First-principles data

GGA-PBE gives PbZrS3 in Pnma an atomic volume of 25 Å³/atom. Experimentally, it has a volume of 23.63 Å³/atom (diffraction). r²SCAN predicts that Ta₄CoBe in P4/mcc has a bulk modulus of 212 GPa. r²SCAN gives KBa4Sb3O in I4/mcm a density of 4.87 g/cm³, an energy relative to competing phases of -47 meV/atom and a cohesive energy E_c of 3.73 eV per atom. r²SCAN gives LiMoF₄ in P2/c a theoretical smallest direct gap of 2.31 eV.